Computed values

| compound | space group | theory | remark | E_f [eV per atom] | observed |
|---|---|---|---|---|---|
| NbW3C4 (niobium tungsten carbide) | Pm-3m, no. 221 | DFT (LDA) | - | -0.05 | - |
| CoCu3 intermetallic | C2/c, no. 15 | DFT-PBEsol | - | 0.11 | - |
| ZrGa2-type Al2Ti | - | r²SCAN+D3(BJ)-ATM | - | -0.48 | - |
| c-boron phosphide | - | DFT-PBEsol | - | -0.44 | formation enthalpy -115 kJ/mol (give or take 0.024, from β-rhombohedral boron and white phosphorus, at 298 K, by fluorine combustion calorimetry) |
| MgGeO3 (magnesium metagermanate) | C2/m, no. 12 | DFT-PBEsol | - | -2.16 | MgGeO3 (phase not stated): formation enthalpy -1208.3 kJ/mol (298 K) |
| Zr2AlP (zirconium aluminum phosphide) | Pmn21, no. 31 | DFT-PBEsol | - | -0.96 | - |
| Fe2Co3PtNi2 intermetallic | Fmm2, no. 42 | DFT-PBEsol | - | -0.03 | - |
| 2H-silicon carbide | - | rev-vdW-DF2 | doubtful: it includes the strain energy of another functional's geometry | -0.29 | SiC (phase not stated): formation enthalpy -65.3 kJ/mol, or -0.338 eV/atom (298 K, marked uncertain) |